Calculated properties

compound & space group & theory & calculated E$_{gap}$ [eV] & experiment \\
\hline
InPS$_4$ & I$\bar{4}$ & DFT-HSE06 & 3.58 & band gap 3.44 eV \\
LuP3O9 (lutetium metaphosphate) & Cc & r²SCAN+rVV10 & 6.29 & - \\
MgLu$_2$Te$_4$ & Fd$\bar{3}$m & G0W0 with spin-orbit coupling & 1.70 & - \\
lead monosulfide (PbS) & Cmcm & DFT-HSE06 & 1.62 & PbS (NaCl type, Fm-3m): band gap 0.42 eV \\